- MgGeO2 (#99): rev-vdW-DF2 theoretical band gap Eg 1.49 eV
- BiSeBr (#62), on the lattice of BiSBr: r²SCAN+D3(BJ) mh* (harmonic average over directions) 0.550 m₀
- ordered GaP0.2As0.8 (#160): r2SCAN mh* (harmonic average over directions) 0.147 m₀
- ordered ZnS0.5Se0.5 (#115), +1.5% biaxial strain in the (001) plane: Stillinger-Weber (force field) (remark: without LO-TO splitting) highest Γ-point phonon frequency 434 1/cm
- ordered Rb0.2Cs0.8I0.6Br0.4 (#123): PBE mh* (harmonic average over directions) 1.293 m₀
- LiCuB2C2 (#164): r2SCAN average volume per atom 7.8 Å3/atom
- CsLiTa2O6 (Fm-3m): PBE CBM effective mass 0.41 m₀
- PtNiSi (#216): SevenNet-l3i5 (machine-learned potential) average volume per atom 14.1 Å3/atom
- B6N5P (#146), -3.6% biaxial strain in the (0001) plane, other dimensions held: PBEsol mh* (harmonic average over directions) 0.755 m₀, E(ε) − E(0) 53.97 meV/atom, mean biaxial stress (tension positive) -37.75 GPa
- FeB-type TiSi, +0.75% uniaxial strain along [001]: PBE length of lattice vector a 6.520 Å, unit-cell edge length b 3.642 Å, lattice constant c 5.045 Å, ρ_calc 4.212 g/cm3, average distance from each atom to its closest neighbor 2.494 Å, shortest Si–neighbor distance in the first coordination shell 2.408 Å [measured: TiSi (Pnma): a = 6.55, b = 3.64, c = 4.99 Å (published cell of synthetic TiSi, on the paper's own axes); unstrained TiSi (yeite, FeB type, Pnma): density = 4.24 g/cm³ (single crystal, calculated from EBSD cell and empirical formula)]
- CuC5N3H4S (#4), at 2 GPa: r²SCAN+D3(BJ) length of lattice vector a 3.570 Å, unit-cell edge length b 10.34 Å, lattice constant c 7.948 Å, ρ_calc 2.325 g/cm3, average distance from each atom to its closest neighbor 1.226 Å, shortest S–neighbor distance in the first coordination shell 1.630 Å
- NbMo3N4 (#164): PBE density of states N(E) averaged over approximately EF ± 0.4 eV 0.457 states/eV per atom
- ordered In0.75Ga0.25P0.25Sb0.75 (#25): PBE length of lattice vector a 4.480 Å, unit-cell edge length b 4.499 Å, lattice constant c 12.76 Å, ρ_calc 5.231 g/cm3, average distance from each atom to its closest neighbor 2.722 Å
- MnSnNP (P3m1): RPBE net magnetization 0.53 μ_B/atom
- TaV2W3 (#65): LDA (VWN) (remark: doubtful: the k-mesh, or the interpolation on it, may be too coarse) density of states N(E) averaged over approximately EF ± 0.2 eV 0.766 states/eV per atom
- Sr2ZrRuO6 (#87): r2SCAN density of states at the Fermi level 0.288 states/eV per atom, spin polarization ratio near the Fermi energy -100 %, maximum local spin moment 1.149 μ_B
- AlBN2 (#160), -1% biaxial strain in the (0001) plane: LDA average volume per atom 7.9 Å3/atom
- GeMoO5 (#31), +3% uniaxial strain along [010]: PET-OMat-S (machine-learned potential) E(ε) − E(0) 10.68 meV/atom, uniaxial stress (+ tensile, − compressive) 8.467 GPa
- R8 Si: EDIP (force field) (remark: doubtful: it relaxed to a cell whose proportions differ from the given one's by over 8%) G_VRH 12.34 GPa, Hill Young's modulus EH 35.58 GPa, energy relative to the diamond cubic phase 272.3 meV/atom, Poisson's ratio (Hill) 0.442, calculated Vickers hardness (empirical relation) 1.864 GPa, polycrystalline longitudinal sound velocity 6.837 km/s [measured: Si (Fd-3m): shear modulus = 66.2 GPa, Poisson's ratio = 0.23 (polycrystal), longitudinal speed of sound = 8.47 km/s; Si (cubic, Fd-3m): Knoop hardness = 1150 kgf/mm² (298 K); Si (phase not stated): Young's modulus = 160 GPa (membrane material)]
- TiMoSe4 (P-3m1): rev-vdW-DF2 formation energy from the elements -0.79 eV per atom
- K2AuMnCl6 (P-3m1): MACE-MPA-0 (machine-learned potential) formation energy from the elements -1.28 eV per atom
- Cd2Zn5STe6 (R3m): SevenNet-0+D3(BJ) (machine-learned potential) formation energy from the elements -0.41 eV per atom
- TlInTe5 (#5): PW91 (remark: doubtful: the gap is so narrow that the bands may be inverted) CBM effective mass 0.17 m₀
- Sc3In2N5 (R-3m), -1.6% biaxial strain in the (0001) plane: PBEsol E(ε) − E(0) 9.058 meV/atom, mean biaxial stress (tension positive) -7.674 GPa
- TaRu3 (#221): PET-MAD-S 1.6 (machine-learned potential) G_VRH 80.71 GPa, Hill Young's modulus EH 217.5 GPa, elastic modulus C11 280.5 GPa, elastic modulus C12 215.4 GPa, elastic modulus C44 145.7 GPa, Poisson's ratio (Hill) 0.347
- RbLuAsI (#160): PBEsol formation energy from the elements -1.19 eV per atom
- AgAl5S8 (F-43m): PET-OMat-S+D3(BJ) (machine-learned potential) (remark: without LO-TO splitting) highest Γ-point phonon frequency 474 1/cm
- CaPbTi2O6 (#123): MACE-MPA-0+D3(BJ) (machine-learned potential) average volume per atom 11.9 Å3/atom
- FeCo2Pd (#123): PBEsol density of states N(E) averaged over approximately EF ± 0.2 eV 0.897 states/eV per atom, Fermi-surface average of vF 3.218 10⁵ m/s, spin polarization ratio near the Fermi energy -67.84 %, maximum local spin moment 2.762 μ_B
- Al4NPSb2 (#160), at 1 GPa: PBEsol average volume per atom 21.4 Å3/atom
- Ni2Cu3Al (#6), +2.4% biaxial strain in the (001) plane: rSCAN density of states N(E) averaged over approximately EF ± 0.4 eV 0.673 states/eV per atom, spin polarization ratio near the Fermi energy -40.96 %, maximum local spin moment 0.609 μ_B
- Y2Se3 (#166), on the lattice of La2Se3: PBE+D3(BJ) theoretical minimum direct band gap 1.810 eV